According to LDA, Li2HfO3 (lithium hafnate) in C2/m, No. 12 (+2% biaxial strain parallel to (001)) has a wavenumber of the lowest-lying optical phonon at the Brillouin zone centre (negative if imaginary) of 195.8 cm-1, a mean high-frequency relative permittivity of 3.782 and a directionally averaged long-wavelength refractive index of 1.945.
According to GFN1-xTB (tight binding), tin silicide (SnSi5) in P3m1, No. 156 (+3.6% [0001]/[11-20] shear strain) has a wavenumber of the lowest-lying optical phonon at the Brillouin zone centre (negative if imaginary) of 50.83 cm-1.
At the MACE-MPA-0 (machine-learned potential) level, GaScSi2O7 in C2 shows a wavenumber of the lowest-lying optical phonon at the Brillouin zone centre (negative if imaginary) of 142.0 cm-1.
At the MACE-MPA-0 (machine-learned potential) level, In4TeSeS2 in Pm (remark: doubtful: it relaxed to a cell whose proportions differ from the given one's by over 8%) shows a wavenumber of the lowest-lying optical phonon at the Brillouin zone centre (negative if imaginary) of 32.98 cm-1.
According to SevenNet-l3i5 (machine-learned potential), Hf3Ti5N8 in P-4m2 has a wavenumber of the lowest-lying optical phonon at the Brillouin zone centre (negative if imaginary) of 100.4 cm-1.
At the MACE-MPA-0 (machine-learned potential) level, SrPI in I4mm, No. 107 shows a wavenumber of the lowest-lying optical phonon at the Brillouin zone centre (negative if imaginary) of 45.37 cm-1.
According to PBE, scandium gallium oxide (ScGaO3) in R32, No. 155 (cell parameters taken from ScAlO3) has a wavenumber of the lowest-lying optical phonon at the Brillouin zone centre (negative if imaginary) of 183.5 cm-1.
According to PBEsol, 2H-aluminum phosphide (-1% strain applied along the [1-100] axis) has a wavenumber of the lowest-lying optical phonon at the Brillouin zone centre (negative if imaginary) of 97.89 cm-1, a mean high-frequency relative permittivity of 8.392 and a directionally averaged long-wavelength refractive index of 2.897. Experiment gives unstrained AlP (zincblende, F-43m) an electronic permittivity of 7.6 (300 K) and a refractive index of 3 (at 500 nm).
According to PBE, cubic double perovskite strontium zinc tungstate (under 2 GPa) has a wavenumber of the lowest-lying optical phonon at the Brillouin zone centre (negative if imaginary) of -143.2 cm-1.
At the PBEsol level, CuPbPF in P4/mmm, No. 123 shows a wavenumber of the lowest-lying optical phonon at the Brillouin zone centre (negative if imaginary) of -115.3 cm-1.
At the Tersoff (force field) level, SiGe in P-6m2, No. 187 (+0.8% strain applied along the [11-20] axis) shows a wavenumber of the lowest-lying optical phonon at the Brillouin zone centre (negative if imaginary) of 83.86 cm-1.
At the r2SCAN level, GaBPSb in R3m, No. 160 shows a wavenumber of the lowest-lying optical phonon at the Brillouin zone centre (negative if imaginary) of 84.66 cm-1.
According to PET-OMAD-S (machine-learned potential), NaYBi6 intermetallic in P4/mmm, No. 123 has a wavenumber of the lowest-lying optical phonon at the Brillouin zone centre (negative if imaginary) of 37.29 cm-1.
At the LDA level, TiSi (titanium monosilicide) in Cmmm, No. 65 (-2% strain applied along the [100] axis) shows a wavenumber of the lowest-lying optical phonon at the Brillouin zone centre (negative if imaginary) of 120.1 cm-1.
According to PET-OMAD-S (machine-learned potential), zirconium titanium nitride (ZrTiN2) in P-6m2, No. 187 (+1.5% biaxial strain parallel to (0001)) has a wavenumber of the lowest-lying optical phonon at the Brillouin zone centre (negative if imaginary) of 191.1 cm-1.
At the MACE-MPA-0 (machine-learned potential) level, cesium lithium tantalum oxide (CsLiTa2O6) in Fm-3m, No. 225 shows a wavenumber of the lowest-lying optical phonon at the Brillouin zone centre (negative if imaginary) of -221.8 cm-1.
According to SevenNet-0+D3(BJ) (machine-learned potential), LiSb2NbO6 in P4mm, No. 99 has a wavenumber of the lowest-lying optical phonon at the Brillouin zone centre (negative if imaginary) of -147.6 cm-1.
At the PBEsol level, Ge9Si in I-4m2 (+2.4% shear strain between [001] and [100]) shows a wavenumber of the lowest-lying optical phonon at the Brillouin zone centre (negative if imaginary) of 60.87 cm-1.
At the MACE-MPA-0 (machine-learned potential) level, spinel magnesium indium oxide in Fd-3m, No. 227 shows a wavenumber of the lowest-lying optical phonon at the Brillouin zone centre (negative if imaginary) of 75.89 cm-1.
At the MACE-MPA-0 (machine-learned potential) level, cadmium magnesium zinc selenide (Cd2MgZnSe4) in P2221, No. 17 shows a wavenumber of the lowest-lying optical phonon at the Brillouin zone centre (negative if imaginary) of 39.89 cm-1.
According to PBE+D3(BJ), 3R-molybdenum disulphide (-1% biaxial strain parallel to (0001)) has a wavenumber of the lowest-lying optical phonon at the Brillouin zone centre (negative if imaginary) of 288.6 cm-1, a mean high-frequency relative permittivity of 12.89 and a directionally averaged long-wavelength refractive index of 3.590. In the lab, unstrained MoS2 (3-layer polytype, R3m) shows a refractive index of 4.12 (at 1520 nm, in the basal plane, s-SNOM imaging of waveguide modes). In the lab, unstrained MoS2 (P63/mmc) shows an electronic permittivity of 15.2 (single crystal, in the basal plane, oscillator fit to polarized infrared reflectance).
At the SevenNet-0 (machine-learned potential) level, gray antimony (Sb) (+1% biaxial strain parallel to (0001)) shows a wavenumber of the lowest-lying optical phonon at the Brillouin zone centre (negative if imaginary) of 92.94 cm-1.
At the PBE level, CaSO4 (calcium sulfate) in F-43m, No. 216 shows a wavenumber of the lowest-lying optical phonon at the Brillouin zone centre (negative if imaginary) of -34.24 cm-1, a mean high-frequency relative permittivity of 1.834, a directionally averaged long-wavelength refractive index of 1.354 and a birefringence (n_e − n_o) of 0.000. In experiments on CaSO4 (anhydrite, Cmcm), the electronic permittivity is 2.5 (polycrystal, optical frequencies) and the size of the birefringence is 0.044 (single crystal, average value for the natural mineral). In experiments on CaSO4 (anhydrite, orthorhombic), the refractive index is 1.576 (at 589 nm).
At the PBEsol level, GaAuSeTe in P4mm, No. 99 shows a wavenumber of the lowest-lying optical phonon at the Brillouin zone centre (negative if imaginary) of 16.16 cm-1.